DFT results

scheelite-type lead molybdate by WC => theoretical smallest direct gap 2.821 eV
AgReO4 in I41/a, (001) surface, 11.3 Å film by HSE06@PBE => theoretical smallest direct gap 3.942 eV
trigonal MoSTe in P-3m1, #164 by PBE+D3(BJ) (remark: doubtful: the gap is so narrow that the bands may be crossed or inverted) => theoretical smallest direct gap 1.332 eV
monoclinic Ge2Sb2Te5 (GST) in Cm, #8, (010)-oriented surface, 12.0 Å film by PW91 => theoretical smallest direct gap 0.420 eV; vs expt.: bulk Ge2Sb2Te5 (alloy, P-3m1): optical gap 0.5 eV (optical absorption edge)
vacancy-ordered double perovskite cesium platinum iodide by HSE06@PBE => theoretical smallest direct gap 1.303 eV; vs expt.: optical gap 1.3 eV (powder, UV-vis-NIR with integrating sphere)
orthorhombic In2GaP2As in Imm2, #44, (010)-oriented surface, 8.3 Å film by PBEsol+D3 => theoretical smallest direct gap 0.919 eV
trigonal Al2BAs3 in P3m1, #156 by PBEsol => theoretical smallest direct gap 0.302 eV
trigonal SnSi2Ge3 in P3m1, #156, (11-20)-oriented surface, 6.1 Å film, hydrogen-capped by LDA => theoretical smallest direct gap 1.513 eV
δ-gallium selenide, 2D sheet, 1 layer by LDA => theoretical smallest direct gap 2.036 eV; vs expt.: GaSe (P63mc): band gap 3.5 eV (film, 1 layer, 77 K, scanning tunnelling spectroscopy)
β-silicon nitride, (0001)-oriented surface, 7.3 Å film by revPBE+D3 => theoretical smallest direct gap 1.756 eV; vs expt.: bulk Si3N4 (c (cubic), Fd-3m): band gap 4.8 eV
monoclinic W3MoS8 in Cm, #8 by HSE06 => theoretical smallest direct gap 1.727 eV; vs expt.: Mo0.25W0.75S2 (alloy, P63/mmc): optical gap 1.9 eV (1 layer, reflectance contrast at room temperature)
Ag2GeO3 in Pmmn, (100) surface, 7.6 Å film by r²SCAN (remark: doubtful: the gap is so narrow that the bands may be crossed or inverted) => theoretical smallest direct gap 0.268 eV
orthorhombic PbSnS2 in Amm2, #38, (010)-oriented surface, 8.1 Å film by PBEsol (remark: doubtful) => theoretical smallest direct gap 1.152 eV
CsKTe3 in Cmc21, (110) surface, 6.9 Å film by HSE06@PBE => theoretical smallest direct gap 1.819 eV
trigonal TiO2 (titanium dioxide) in P3_121, #152, (10-11)-oriented surface, 3.9 Å film by PBEsol => theoretical smallest direct gap 2.595 eV; vs expt.: bulk TiO2 (anatase, I41/amd): smallest direct gap 3.5 eV
α-tin monoxide in P4/nmm, #129, 2D sheet, 1 layer by vdW-DF-cx => theoretical smallest direct gap 3.174 eV; vs expt.: bulk SnO (P4/nmm): smallest direct gap 2.5 eV